formula  symmetry  theory  volume [Å^3/atom]  experiment
monoclinic KY4Th3As6Te2  #10  r²SCAN  28.0  -
hexagonal HfV2  #194  r²SCAN  16.7  HfV2 (Fd-3m): volume 16.80 Å³/atom (diffraction)